First-principles data

At the revPBE+D3(BJ) level, the (010) facet of AsLiSe2 in Cc, #9 (10.8 Å film) shows an E_vac − E_VBM of 5.06 eV.
At the LDA (VWN) level, the (110) facet of B2 AuLu in Pm-3m, #221 (14.8 Å film) (remark: doubtful) shows a density of states within about 0.2 eV of the Fermi energy of 0.663 states/eV per atom.
According to DFT-LDA, the (010) facet of AsNbPTa in Imm2, #44 (5.1 Å film) (remark: doubtful: it includes the strain energy of another functional's geometry) has a surface energy γ of 2.96 J/m².
According to DFT (PBEsol), the (010) facet of AuCa3 in Pnma, #62 (9.7 Å film) has a surface energy γ of 0.55 J/m².
At the PBEsol+D3 level, the (11-20) facet of indium mononitride (10.7 Å film) shows an E_vac − E_VBM of 5.31 eV.
At the DFT (PBE) level, a (111) film of dimagnesium germanide (about 11 Å thick) shows an E_vac − E_CBM of 2.79 eV.
According to r²SCAN+rVV10, H2NiO2 in P-3m1, #164 has a maximum site-projected spin moment of 1.687 Bohr magnetons. Experiment gives it an ordered moment of 2 μB (beta, brucite type, powder, for Ni, neutron diffraction).
According to PBE+D3(BJ), a sheet of Hf2S8SnTi in Cm, #8 (1 layer) has an E_vac − E_VBM of 6.31 eV.
At the DFT-LDA level, a neutral Pd interstitial in palladium disulfide in Pbca, #61 (24-atom cell) shows a maximum host-atom displacement of 0.492 angstrom.
At the HSE06 hybrid DFT level, a sheet of Bi2Te3 in R-3m (3 layers) shows an E_vac − E_CBM of 4.37 eV. In the lab, Bi2Te3 (R-3m) shows an electron affinity of 5.2 eV.
According to PET-OMAD-S (machine-learned potential), the (11-20) facet of PdPtTe2 in R3m, #160 (6.0 Å film) has a surface energy γ of 0.60 J/m².
According to DFT (PBEsol), carbon in Fd-3m, #227 has a volume of 5.6 Å³/atom. Experimentally, it has a volume of 5.67 Å³/atom (323 K, diffraction).
At the DFT-LDA level, a neutral N interstitial in theta-tantalum(III) nitride in P-6m2, #187 (36-atom cell) shows a density of states within about 0.4 eV of the Fermi energy of 0.137 states/eV per atom.
At the PBE+SOC level, a (100) film of elemental tin (about 12 Å thick, with In for the outermost Sn) shows a theoretical E_gap of 0.00 eV.
At the DFT (PBE) level, the (11-20) facet of PbSe2Sn in R-3m, #166 (8.5 Å film) (remark: doubtful: it includes the strain energy of another functional's geometry) shows a surface energy γ of 0.22 J/m².
At the DFT (PBE) level, the (110) facet of CsCl-type iron monoaluminide (16.3 Å film) shows a WF of 4.54 eV.